formula  symmetry  case  method  remark  result  measured
orthorhombic LiGe2P3  Imm2  -  DFT (LDA)  -  cell volume per atom 19.9 Å³/atom  -
monoclinic GeF4  C2/c  -  DFT (LDA)  doubtful: it includes the strain energy of another functional's geometry  enthalpy of formation -2.46 eV/atom  -
Sn4CdS4Te  I4/m  on the lattice of Pb4CdS4Te  SG4  -  density of states within about 0.2 eV of the Fermi energy 0.041 states/eV per atom  -
triclinic C2H18CdN2O12S2  P-1  at 1 GPa  rVV10  -  computed lowest direct band-gap energy E_dir 4.648 eV  -
tetragonal AlTaK2O6  P4/mmm  P4/mmm order with 67% unlike pairs  DFT-PBEsol  -  cell volume per atom 12.0 Å³/atom  -
parawollastonite-type CdSiO3  -  +2% uniaxial strain along [010]  DFT-HSE06  -  me* 0.39 m0  -
trigonal VWSTe3  P3m1  -  rev-vdW-DF2  -  enthalpy of formation -0.34 eV/atom  -
TaMo15  Pm-3m  -  DFT-r2SCAN  -  bulk modulus B 270 GPa  -
Ta4Nb3W  P4/mmm  -  PET-MAD-S 1.6 (machine-learned potential)  -  bulk modulus B 133 GPa  -
B2 RuTi  Pm-3m  -  DFT-r2SCAN  -  cell volume per atom 14.5 Å³/atom  volume 14.42 Å³/atom (diffraction)
Cs6OSe2  P-3m1  -  DFT-HSE06  -  mass density 4.562 g/cc; average nearest-neighbour interatomic distance 3.033 angstrom; a 8.082 angstrom; lattice parameter c 6.250 angstrom; average distance from the Cs site to its first coordination shell 2.844 angstrom  -
tetragonal SnSrO3  -  -  DFT-PBEsol  -  cell volume per atom 13.2 Å³/atom  SnSrO3 (Pnma): volume 13.13 Å³/atom (diffraction)
tetragonal Rb2TeCl4Br2  I4/mmm  -1.6% uniaxial strain along [110]  CHGNet 0.3.0 (machine-learned potential)  -  cell volume per atom 34.0 Å³/atom  -
tetragonal InCo2Nb2  P4/mbm  +3% uniaxial strain along [100]  GAM  -  cell volume per atom 15.7 Å³/atom  -
tetragonal Ni2Pd9S  P4/mmm  -  DFT-PBEsol  -  density of states within about 0.4 eV of the Fermi energy 1.476 states/eV per atom; spin polarization near EF -31.37 %; maximum spin magnetic moment on a single atom 0.824 Bohr magnetons  -
trigonal WVCr2N4  P3m1  -  RPA@r2SCAN  -  enthalpy of formation -0.38 eV/atom  -
CsAgCdSe2  I-4m2  -  RS-DDH  -  strong optical absorption onset E_onset at 10 μm⁻¹ 3.006 eV; reflectance (589 nm) 19.63 %; index of refraction at 589 nm 2.573; extinction coefficient at 589 nm 0.196; index of refraction at 193 nm 2.573; extinction coefficient at 193 nm 1.369  -
tetragonal Sn2Al4FeSc2  I4/mmm  -  DFT-HSE06  -  density of states within about 0.2 eV of the Fermi energy 0.232 states/eV per atom  -
trigonal RhIrBaO6  P312  -  LAK  doubtful: the average over energy may be far from the value at the Fermi level itself, and can even change the other way  density of states within about 0.2 eV of the Fermi energy 0.379 states/eV per atom  -
hexagonal GaNiHf  P-62m  -3% biaxial strain in the (0001) plane  rev-vdW-DF2  -  density of states within about 0.2 eV of the Fermi energy 0.497 states/eV per atom  -
Ta5WMn4  P4/mmm  -  r2SCAN+rVV10  -  enthalpy of formation -0.13 eV/atom  -
monoclinic CoFe2Mn3  Pm  -  DFT-PBEsol  -  enthalpy of formation 0.10 eV/atom  -
tetragonal RhYP  I41md  -  vdW-DF3-opt2  -  enthalpy of formation -1.30 eV/atom  -
orthorhombic AgAu2Y3Cd2Mg  Amm2  Amm2 order with 33% unlike pairs  HISS  -  computed band gap 0.00 eV  -
orthorhombic MnCd3S3Se  Amm2  +2% biaxial strain in the (001) plane  DFT-PBEsol  -  a 4.202 angstrom; length of lattice vector b 8.387 angstrom; lattice parameter c 11.25 angstrom; mass density 4.751 g/cc; average nearest-neighbour interatomic distance 2.489 angstrom; distance from sulfur to the closest atom in its first coordination shell 2.414 angstrom  -
rhombohedral Ge5Si8C  R3m  -3% biaxial strain in the (0001) plane  DFT-PBEsol  -  density of states within about 0.4 eV of the Fermi energy 0.112 states/eV per atom; energy relative to the unstrained structure 22.13 meV atom⁻¹; average in-plane stress (σxx + σyy)/2 (tensile > 0) -6.103 GPa  -
orthorhombic ZrZnCu2S4  Pmn21  -  DFT-HSE06  -  mass density 4.204 g/cc; average nearest-neighbour interatomic distance 2.345 angstrom; a 7.776 angstrom; length of lattice vector b 6.628 angstrom; lattice parameter c 6.314 angstrom; Zr-site bond length averaged over the 4 nearest neighbours 2.425 angstrom  -
VSn2  P6222  -  SevenNet-l3i5 (machine-learned potential)  -  cell volume per atom 20.7 Å³/atom  VSn2 (Fddd): volume 20.24 Å³/atom (diffraction)
tetragonal Zn2Cu9Ge  P4/mmm  -  DFT-HSE06  -  enthalpy of formation -0.06 eV/atom  -
Ga4Se3S  P63mc  +2.4% uniaxial strain along [1-100]  HSE06+D3(BJ)  -  computed band gap 1.74 eV  -
orthorhombic CdSr2F6  Cmce  -  r2SCANh  -  computed lowest direct band-gap energy E_dir 6.317 eV  -
rhombohedral B13N2  -  -  r2SCAN-L  -  density of states within about 0.4 eV of the Fermi energy 0.183 states/eV per atom  -